Computed values

## Mg3Zn3GeS8 in C2/m
SevenNet-0 (machine-learned potential) results
V/N: 18.3 A^3/atom

## BiCd2SbO6 in No. 148
r2SCAN results
V/N: 14.2 A^3/atom

## AgScRb2Cl6 in No. 225
SCAN0 results
V/N: 27.5 A^3/atom

## ZnZr3 in P-6m2
HSE06 results
V/N: 21.8 A^3/atom

## CdCa2Si in No. 225
HSE06 results
V/N: 25.4 A^3/atom

## Al2CaSi2O8 in No. 147
r2SCAN+D3(BJ)-ATM results
V/N: 12.7 A^3/atom
observed: Al2CaSi2O8 (P-1): volume = 12.86 Å³/atom (diffraction)

## Cd4MgSSe4 in No. 44
PET-OMAD-S (machine-learned potential) results
V/N: 27.0 A^3/atom

## Lu2Ac2Te5S in No. 8, biaxial ε_∥ = -2.4%, (010) plane
BEEF-vdW results
V/N: 32.6 A^3/atom

## Al4Ni2IrPt in No. 25
r2SCAN results
V/N: 12.9 A^3/atom

## SrN2 in No. 15
HSEsol results
V/N: 14.7 A^3/atom

## AgBaGe3 in No. 107
MACE-MPA-0 (machine-learned potential) results
V/N: 23.8 A^3/atom

## fluorite-type CoSi2 in No. 225, biaxial ε_∥ = +2%, (111) plane
SCAN+rVV10 results
V/N: 12.7 A^3/atom
observed: unstrained CoSi2 (Fm-3m): volume = 12.87 Å³/atom (diffraction)

## NiIrCoAl in No. 47
PBEsol results
V/N: 12.0 A^3/atom

## AlSc2In2N5 in Imm2
r2SCAN results
V/N: 11.3 A^3/atom

## Al2SeSBr2 in P-1
HSE06+D3 results
V/N: 28.9 A^3/atom

## Zn4Cd2MgO7 in No. 8, biaxial ε_∥ = +0.5%, (001) plane
PBEsol results
V/N: 10.7 A^3/atom